First-principles data

monoclinic Al₇Cu in P2/m, no. 10, neutral interstitial C (Cᵢ), cell size N_atoms = 32
functional: PW91
density of states within about 0.4 eV of the Fermi level: 0.383 states/eV per atom

Heusler LiPd2Ge in Fm-3m, neutral Ge-on-Pd antisite, 32-atom cell, from the pure elements
functional: r2SCAN meta-GGA
remark: doubtful
formation energy: 1.34 eV

(110)-oriented tetragonal TaZrC₂ surface in P4/mmm, no. 123, 6.8 Å thick layer
functional: MACE-MPA-0 (machine-learned potential)
surface energy: 1.98 J/m2

(100)-oriented orthorhombic ordered Sn₀.₅Si₀.₅ surface in Pmma, no. 51, slab thickness 8.6 Å, H-passivated
functional: DFT-LDA
density of states within about 0.2 eV of the Fermi level: 0.033 states/eV per atom
surface energy relative to the bulk and H2 molecules: 0.083 J/m²

orthorhombic GaIn₂ScN₄ in Cmmm, no. 65
functional: PET-OMat-S (machine-learned potential)
remark: doubtful: the cell's symmetry or starting geometry may have kept it from a lower structure
formation energy: -0.29 eV/atom

trigonal strontium disilicide in P3̄m1, no. 164
functional: PET-OMAD-S (machine-learned potential)
elastic constant C44: 46.61 GPa
Poisson's ratio (Hill average): 0.261
longitudinal speed of sound in a polycrystal: 5.236 km/s
transverse speed of sound in a polycrystal: 2.978 km/s
elastic Debye temperature: 348.7 K
measured: SrSi2 (P4332): Debye temperature = 380 K (polycrystal, from elastic constants, quoted from Hashimoto et al.)

(110)-oriented zinc-blende gallium bismuthide surface, 13.4 Å thick layer
functional: DFT-LDA
remark: doubtful: it includes the strain energy of another functional's geometry
surface energy: 0.53 J/m2

BiSbSeTe2, sheet
functional: HSE06 hybrid DFT
remark: doubtful
ionization energy: 5.62 eV